DFT results

[r2SCAN+SOC] monoclinic Sc3Au2Zn4 (C2/m): mean atomic volume = 18 A^3/atom
[r2SCAN] monoclinic VAlO3 (P2_1/m) (remark: not the ground state): mean atomic volume = 11 A^3/atom
[r2SCAN] tetragonal SiC (P4_2/mnm): mean atomic volume = 11 A^3/atom [lab value: SiC (R3m): volume 10.33 Å³/atom (diffraction)]
[PBEsol] monoclinic Ru4CoIr7 (C2): mean atomic volume = 14 A^3/atom
[HSE06] AgAu5 (P-1): mean atomic volume = 18 A^3/atom
[PBEsol] tetragonal AuSO4 (I-4): mean atomic volume = 13 A^3/atom [lab value: AuSO4 (Pbca): volume 14.71 Å³/atom (diffraction)]
[PET-MAD-S 1.6 (machine-learned potential)] monoclinic ZnCd5Se3Te2S (Pm): mean atomic volume = 29 A^3/atom
[PET-OMat-S+D3(BJ) (machine-learned potential)] triclinic HgZn2SSe2 (P1): mean atomic volume = 24 A^3/atom
[r2SCAN] orthorhombic CsRb2TaS2Se2 (Fmm2): mean atomic volume = 36 A^3/atom
[r2SCAN+SOC] monoclinic Cs2CaZn2Se4 (C2/m): mean atomic volume = 30 A^3/atom
[SCAN] monoclinic HfWO5 (Pm): mean atomic volume = 13 A^3/atom
[optPBE-vdW] tetragonal Pt8Sn (I4/mmm): mean atomic volume = 16 A^3/atom
[PBEsol] tetragonal FePt4Pd4 (I4/mmm): mean atomic volume = 15 A^3/atom
[r2SCAN] hexagonal Nb2Co3Sn (P6_3/mmc): mean atomic volume = 14 A^3/atom
[r2SCAN] Na2LaYTe4 (P2/m): mean atomic volume = 33 A^3/atom
[r2SCAN] triclinic Sr4Ni4Sb3AsN2 (P1): mean atomic volume = 21 A^3/atom